Measurements on unstrained TiO2 (anatase, I41/amd) find a band gap of 3.2 eV. At the r2SCAN level, anatase titania (+0.75% axial strain in the [100] direction) shows a computed band gap of 2.5 eV.